First-principles data

* barium bismuth niobium oxide (Ba2BiNbO6) (C2/m, monoclinic): MACE-MPA-0 (machine-learned potential) V/N 16.4 Å³/atom
* zirconium oxide (Zr3O) (P6_322, hexagonal): r2SCAN V/N 18.0 Å³/atom; vs expt.: Zr3O (R-3c): volume 17.83 Å³/atom (diffraction)
* Li3TaO4 (lithium orthotantalate) (C2/m, monoclinic): SevenNet-l3i5 (machine-learned potential) V/N 9.7 Å³/atom; vs expt.: Li3TaO4 (C2/c): volume 9.39 Å³/atom (diffraction)
* Ba1 Ca1 Fe1 O6 Sr1 (I-4, tetragonal): r2SCAN V/N 14.0 Å³/atom
* Hg2 Se3 Te2 Zn3 (Cm, monoclinic): HSE06 V/N 27.7 Å³/atom
* francium rubidium bromide (Fr4RbBr5) (Immm, orthorhombic): PET-MAD-S 1.6+D3(BJ) (machine-learned potential) (remark: doubtful: it relaxed to a cell whose proportions differ from the given one's by over 8%) V/N 47.8 Å³/atom
* ZrH2S2 (C2/m): rev-vdW-DF2 V/N 19.9 Å³/atom
* yttrium lutetium scandium sulfide (Y2LuScS6) (C2/m, monoclinic): PBEsol V/N 20.7 Å³/atom
* Mg2Ag3PdAl4 intermetallic (P1, triclinic): PBEsol V/N 16.9 Å³/atom
* Cd1 Se2 Te3 Zn4 (R3m, rhombohedral): PET-OMat-S (machine-learned potential) V/N 28.4 Å³/atom
* Ag8Sn3 (C2/m): r2SCAN V/N 19.1 Å³/atom
* YSc2N3 (Pmmn): PBEsol V/N 12.2 Å³/atom
* hafnium indium nitride (HfInN2) (P4/nmm, tetragonal): PET-MAD-S 1.6 (machine-learned potential) V/N 12.3 Å³/atom
* Pt5Cu intermetallic (Pm, monoclinic): PET-MAD-S 1.6 (machine-learned potential) (remark: doubtful) V/N 15.0 Å³/atom
* As1 Bi3 S7 Sn1 (Cm, monoclinic): PET-MAD-S 1.6 (machine-learned potential) V/N 26.0 Å³/atom
* lanthanum chromium arsenide (LaCrAs2) (R-3m, rhombohedral): r2SCAN V/N 22.2 Å³/atom
* Br1 F2 Rb1 (R-3m, rhombohedral): PET-MAD-S 1.6 (machine-learned potential) V/N 27.0 Å³/atom
* KTe (dipotassium ditelluride) (P6_3/mmc, hexagonal): PBEsol V/N 40.0 Å³/atom; vs expt.: volume 42.70 Å³/atom (diffraction)
* Li2 Mg1 S2 Se2 Si1 (C2, monoclinic): optB88-vdW V/N 22.0 Å³/atom
* Ca1 La4 Mg1 S1 Se5 (Pm, monoclinic): MS-PBEl V/N 26.6 Å³/atom
* Mn3Ni (P63/mmc): PET-OMat-S (machine-learned potential) V/N 10.7 Å³/atom
* lutetium bismuth oxide (LuBiO4) (I4_1/a, tetragonal): PBEsol V/N 12.6 Å³/atom
* Pt10NiPd intermetallic (Cm, monoclinic): PBEsol V/N 14.8 Å³/atom
* Cu1 Ga2 P1 S2 (I-4m2, tetragonal): r²SCAN+D3(BJ)-ATM V/N 19.0 Å³/atom
* Ag1 Cu6 In1 Ni4 Sn4 (C2/m, monoclinic): PET-OMat-S (machine-learned potential) V/N 15.3 Å³/atom
* A15 Nb3Ga (Pm-3n, cubic): MS-PBEl V/N 17.1 Å³/atom; vs expt.: volume 17.21 Å³/atom (diffraction)
* PbCaTe2 (P4/mmm): PET-OMat-S (machine-learned potential) V/N 34.2 Å³/atom
* gadolinium yttrium carbide (GdYC4) (Cmmm, orthorhombic): PBEsol V/N 13.7 Å³/atom
* HfWN2 (P-6): PET-MAD-S 1.6 (machine-learned potential) V/N 11.5 Å³/atom
* Pu2ZnGa3 intermetallic (R-3m, rhombohedral): PBEsol V/N 18.2 Å³/atom
* C3 Ge1 Si4 (Pmc2_1, orthorhombic): PBEsol V/N 12.4 Å³/atom
* barium strontium scandium oxide (BaSr2Sc2O6) (I4/mmm, tetragonal): r2SCAN V/N 15.8 Å³/atom